Simulation summary

We ran MS2 on GaB<sub>3</sub>Sb<sub>2</sub>P<sub>2</sub> in Cmm2 and found that its ΔE<sub>f</sub> is 0.16 eV atom⁻¹.
When a neutral interstitial copper atom in ordered Ge<sub>0.1</sub>Si<sub>0.9</sub> in Cm (30-atom cell) is calculated with PBEsol, the largest host-atom relaxation distance is 0.074 Å.
When Zn substituting for In (site 2 of 2) in In5GaN6 in P31m (1 in 15) is calculated with r2SCAN, the a is 6.016 Å, the c lattice constant is 5.615 Å, the average distance from the dopant site to its 4 nearest neighbors is 2.090 Å and the change in average atomic volume is -1.229 %.
When WNbSe<sub>4</sub> in Pm is calculated with GFN1-xTB (tight binding), the mean atomic volume is 17.9 Å^3/atom.
When ZrHfS<sub>2</sub>Te<sub>2</sub> in Pm is calculated with r²SCAN+D3(BJ), the a is 6.573 Å, the unit cell dimension b is 3.792 Å, the c lattice constant is 13.03 Å and the β (conventional cell) is 90.44 °.
We ran r2SCAN on WIrO<sub>5</sub>(110) surface in Amm2 (4.1 Å film) and found that its DOS near E<sub>F</sub> (about ±0.2 eV) is 0.342 states/eV per atom.
When the (110) surface of BiTaO<sub>4</sub> (bismuth tantalate) in I4<sub>1</sub>/amd (5.3 Å film) is calculated with PBEsol, the electron affinity is 4.35 eV.
We ran PBE on a neutral missing phosphorus atom in MnP-type tungsten phosphide (32-atom cell) and found that its DOS near E<sub>F</sub> (about ±0.4 eV) is 0.524 states/eV per atom.
We ran PBEsol on the (10-10) surface of MgZn5O6 in P31m (14.6 Å film) and found that its mean NN distance is 1.940 Å, its z<sub>max</sub> − z<sub>min</sub> of the slab's atomic positions is 13.02 Å and its smallest interatomic separation is 1.858 Å.
We ran PBEsol on fluorite-type Sn<sub>2</sub>Pt in Fm-3m and found that its a is 6.457 Å. When it is measured, a = 6.433 Å.
We ran PBE+D3(BJ) on Hf4Zr3TiS16 in P-3m1 and found that its directionally averaged hole effective mass (harmonic mean) is 0.607 mₑ, its Voigt–Reuss–Hill shear modulus is 28.82 GPa, its E<sub>VRH</sub> is 69.77 GPa, its C<sub>11</sub> is 144.3 GPa, its C<sub>12</sub> is 26.77 GPa and its C<sub>13</sub> is 8.65 GPa.
When an antimony substitutional on tellurium in PtTe in R-3m (7.14% Sb) is calculated with PBE+D3(BJ), the DOS near E<sub>F</sub> (about ±0.4 eV) is 0.454 states/eV per atom.